| formula | space group | system | measured | method | remark | result |
|---|---|---|---|---|---|---|
| MnFeAl2 | P4/mmm | -1.5% uniaxial strain along [100] | - | DFT (PBE) | - | density of states within about 0.2 eV of the Fermi level 0.782 states/eV per atom; mean Fermi velocity 2.678 10⁵ m/s; spin polarisation near the Fermi level -59.41 %; largest spin moment on one atom 2.207 μB |
| PbAgKN2 | P-4m2, #115 | - | - | DFT (PBE) | - | volume 23.3 Å³/atom |
| Sb4Ga3BN8 | Pm, #6 | - | - | PET-OMat-S (machine-learned potential) | without LO-TO splitting | top optical phonon 1095 cm-1 |
| BiSbSeTe2 | - | nanosheet | - | DFT (PBEsol) | doubtful | electron affinity 4.78 eV |
| CoTiO3 | R-3 | - | volume = 10.31 Å³/atom (diffraction) | MACE-MPA-0 (machine-learned potential) | - | volume 10.7 Å³/atom |
| ordered MoS0.5Se1.5 | - | nanosheet, under an in-plane biaxial strain of +1.5% | - | DFT (PBEsol) | - | mean distance to the nearest neighbour 2.462 Å; height between the outermost atoms 3.342 Å; shortest distance from S to its first shell of neighbours 2.398 Å; longest distance from S to its first shell of neighbours 2.406 Å |
| Rh3Li | Imm2, #44 | biaxially strained by -1.6% in the (100) plane | - | DFT (PBE) | - | calculated band gap 0.00 eV |
| SRO (SrRuO3) | Imma, #74 | - | SrRuO3 (perovskite, Pnma): ordered moment = 1.4 μB (for Ru, neutron diffraction) | AM05 | - | density of states within about 0.2 eV of the Fermi level 0.521 states/eV per atom; spin polarisation near the Fermi level -28.06 %; largest spin moment on one atom 1.271 μB |
| AlAuSSe | R3m, #160 | - | - | PBE+D3(BJ) | doubtful | volume 23.2 Å³/atom |
| SnMg2SiN4 | I-4, #82 | - | - | HSE06@PBE | - | calculated smallest direct gap 3.510 eV |
| 211 MAX phase vanadium aluminum carbide | - | +2% axial strain in the [0001] direction | - | DFT (r2SCAN) | - | density of states within about 0.2 eV of the Fermi level 0.545 states/eV per atom; energy relative to the unstrained cell 4.346 meV/atom; uniaxial stress, positive in tension 5.836 GPa |
| Y2GaBN4 | Pm, #6 | - | - | DFT (r2SCAN) | - | calculated smallest direct gap 2.274 eV |